Calculated properties

With SOGGA, we obtain for MgHfPd2 (space group Fm-3m) a formation energy of -0.7 eV/atom. With PBEsol, we obtain for Na2LiAs9 (space group C2/m) a lowest optical phonon at the zone centre (negative if imaginary) of -73.97 cm⁻¹. With LDA, we obtain for InAlTe₂ (space group I4/mcm) (remark: doubtful: it includes the strain energy of another functional's geometry) a formation energy of -0.3 eV/atom. Calculations on Ir₇Cu (space group Fm3̄m) (at the lattice parameters of Pt₇Cu) with HSE12+SOC yield a computed band gap of 0.0 eV. With PBEsol, we obtain for AlB₄N₅ (space group I4̄m2) (remark: without LO-TO splitting) a highest zone-center phonon of 1189 cm-1. With r2SCAN, we obtain for V₄AuC₂P (space group P6̄m2) (at the lattice parameters of Ta₄AuC₂P) a mean distance to the nearest neighbour of 2.292 Å and a mean distance from the V site to its 3 nearest neighbours of 2.134 Å. Calculations on BAl6Sb3As4 (space group C2/m) with r2SCAN yield a mean distance from the B site to its 6 nearest neighbours of 2.563 Å. Calculations on MgZn₃S₄ (space group P4̄3m) (-4.5% (001) biaxial strain) with M06-HF yield a computed band gap of 8.5 eV. When Zn0.75Mg0.25S (alloy, P63mc) is measured, the band gap is 3.95 eV (film, 300 K, optical transmission). With r2SCAN, we obtain for high-temperature tetragonal niobium oxyphosphate (+0.8% (100) biaxial strain) (remark: without LO-TO splitting) a highest zone-center phonon of 1168 cm-1. Calculations on wurtzite indium nitride (space group P6₃mc) (uniaxially strained by +3% along [11̄00], zero transverse strain) with r2SCAN yield an energy relative to the unstrained cell of 9.064 meV/atom and a uniaxial stress, positive in tension of 6.420 GPa. With r2SCAN, we obtain for TaZn₃ (space group Pm3̄m) a volume of 15 Å³/atom. With PBEsol, we obtain for AlInN2 (space group Pmc21) a volume of 13 Å³/atom.